Simulation summary

BaZrTe3 (space group #65) was studied in HSE06, where its mean atomic volume equals 36.0 Å³ per atom.

Within HISS, CaAuP (space group Amm2) is found to have a calculated bandgap energy of 0.00 eV.

Within HSE06, MgB2GeN4 (space group #121) (pressure: 16 GPa) is found to have a calculated bandgap energy of 4.51 eV.

A15 V3Au was studied in LDA, where its density of states N(E) averaged over approximately EF ± 0.4 eV equals 1.442 states/eV per atom.

Within SevenNet-0 (machine-learned potential), K2AuCuSe2 (space group C2/m) is found to have a modulus of rigidity (Hill average) of 5.23 GPa, a Young's modulus E in the Hill approximation of 13.87 GPa, a polycrystalline Poisson's ratio ν (Hill average) of 0.325, a longitudinal sound velocity vl (polycrystalline) of 2.192 km/s, a transverse acoustic velocity vT in polycrystalline form of 1.116 km/s and a Debye temperature from elastic wave velocities of 116.4 K.

Within LDA, WIrGe (space group F-43m) is found to have a heat of formation of 0.07 eV per atom.

Ba3Ti2S6 (space group I4/mmm) was studied in r2SCAN, where its total magnetic moment per atom equals 0.14 μB/atom.

Within r2SCAN, GaB2N2P (space group #119) ((001) in-plane biaxial strain of +1.2%) is found to have a lowest optical-branch frequency at the BZ center (negative for an imaginary mode) of 194.9 cm⁻¹.

Within r2SCAN, SnPbTi2O6 (space group #107) is found to have a mean atomic volume of 13.4 Å³ per atom.

Within HSE06, Ba2AuAs (space group #166) (remark: without LO-TO splitting) is found to have a top zone-centre optical mode of 129 cm⁻¹.

CsInBr2 (space group R-3m) was studied in DD-RSH-CAM, where its calculated minimum direct band gap equals 4.732 eV.

MnAl2Te4 (space group #121) was studied in LDA, where its total magnetic moment per atom equals 0.00 μB/atom.

HfTiN2S (space group #107) was studied in HISS+SOC, where its calculated bandgap energy equals 2.18 eV.

NbMoSSe3 (space group #156) was studied in r2SCAN+D3(BJ), where its lowest optical-branch frequency at the BZ center (negative for an imaginary mode) equals 24.31 cm⁻¹.

MoZr3Nb2N6 (space group P-6m2) was studied in r2SCAN, where its bulk resistivity at room temperature equals 74.8 μΩ·cm.

ordered Ge0.25Si0.75 (space group #10) was studied in optPBE-vdW, where its mean atomic volume equals 21.3 Å³ per atom.

W3MoS5Se3 (space group #156) ([11-20] axis strained uniaxially by +1.6%) was studied in HSE06+D3(BJ), where its calculated bandgap energy equals 0.92 eV.

Within r2SCAN, MgAu2Ga (space group #123) is found to have a mean atomic volume of 17.0 Å³ per atom. When MgAu2Ga (P63/mmc) is measured, the volume is 17.91 Å³/atom (297 K, diffraction).

Within PBEsol, ScNbV4 (space group #216) (remark: doubtful: the average over energy may be far from the value at the Fermi level itself, and can even change the other way) is found to have a density of states N(E) averaged over approximately EF ± 0.2 eV of 2.006 states/eV per atom.

InGa5P3Sb3 (space group #156) ((11-20) in-plane biaxial strain of -2%) was studied in PBEsol, where its calculated bandgap energy equals 0.00 eV.

Within PET-MAD-S 1.6 (machine-learned potential), RbScCdF6 (space group #149) (remark: without LO-TO splitting) is found to have a top zone-centre optical mode of 480 cm⁻¹.

α-TiAu was studied in r2SCAN, where its ρλ perpendicular to the c-axis equals 11.24 10⁻¹⁶ Ω m² and its c-axis resistivity–mean free path product equals 27.02 10⁻¹⁶ Ω m².

AgAlS2 (space group R-3m) (-3.6% uniaxial strain along [1-100]) was studied in r2SCAN50, where its calculated bandgap energy equals 4.92 eV. Experimentally, unstrained AgAlS2 (I-42d) has a band gap of 3.19 eV (single crystal, 300 K, thermoreflectance).

Within PBEsol, SrAgGa (space group Imm2) is found to have a lowest optical-branch frequency at the BZ center (negative for an imaginary mode) of 79.68 cm⁻¹, an EPC constant λ of 0.329 and an electronic mean free path at room temperature of 7.337 nm.

Within r2SCAN, GaAl2PAs2 (space group #119) ([001] axis strained uniaxially by +2%) is found to have a lowest optical-branch frequency at the BZ center (negative for an imaginary mode) of 88.34 cm⁻¹, a directionally averaged lattice thermal conductivity κL at room temperature of 35.13 W m⁻¹ K⁻¹, a 300 K lattice thermal conductivity (LTC) transverse to the c axis of 38.99 W m⁻¹ K⁻¹ and an average lattice thermal conductivity of the isotopically pure crystal at room temperature of 35.66 W m⁻¹ K⁻¹.

Within HSE12s, ZnNi2Cu3 (space group P6/mmm) (remark: doubtful: the k-mesh, or the interpolation on it, may be too coarse) is found to have a density of states N(E) averaged over approximately EF ± 0.2 eV of 0.295 states/eV per atom.

Within r2SCAN, MgSc2In (space group #123) is found to have a mean atomic volume of 22.5 Å³ per atom.

Mg2SnZn2Te5 (space group #44) was studied in PBEsol, where its lowest optical-branch frequency at the BZ center (negative for an imaginary mode) equals 21.85 cm⁻¹, its mean high-frequency relative permittivity equals 8.414 and its directionally averaged long-wavelength refractive index equals 2.901.

Within PBEsol, BaSrZnSb2 (space group #36) is found to have a heat of formation of -0.86 eV per atom.

Within mTASK, BaCaAu2Bi2 (space group P-3m1) is found to have a calculated bandgap energy of 0.00 eV.

PdTl2Br6 (space group Fm-3m) was studied in BLYP (remark: doubtful), where its hole effective mass (harmonic mean over directions) equals 1.505 m_0.

Within HSE06, K2Mg2AsBi (space group #99) is found to have a heat of formation of -0.66 eV per atom.